lead hafnate (R-3, rhombohedral) by HSE06+D3 => calculated least direct gap 4.72 eV, density 8.92 g/cm³, energy above competing phases 78 meV/atom; vs observed: PbHfO3 (perovskite, Pbam): band gap 3.4 eV (optical measurement)
Sc4In2O9 (P-3c1, trigonal) by DFT-HSE06 => calculated least direct gap 5.47 eV
KBiCu2S3 (P-1, triclinic) by DFT-HSE06 => calculated least direct gap 1.40 eV
Li2SnTeO6 (Pnn2, orthorhombic) by DFT-HSE06 => calculated least direct gap 4.32 eV, calculated band gap with spin-orbit coupling 4.32 eV, density 5.43 g/cm³, energy above competing phases -8 meV/atom; vs observed: band gap 4.0 eV
PdSe2O5 (C2/c) by HSE06+D3 => calculated least direct gap 3.00 eV, calculated band gap with spin-orbit coupling 2.98 eV, density 4.99 g/cm³, energy above competing phases -17 meV/atom
Y4N2S3 (C2/m, monoclinic) by DFT-r2SCAN => calculated least direct gap 1.78 eV
GeMoO4 (Cmmm) by DFT-HSE06 => calculated least direct gap 1.57 eV, calculated band gap with spin-orbit coupling 1.44 eV, density 6.35 g/cm³
Ag2CdSiS4 (Pc, monoclinic) by DFT-HSE06 => calculated least direct gap 2.66 eV; vs observed: Ag2CdSiS4 (Pmn21): band gap 2.56 eV (powder, diffuse reflectance)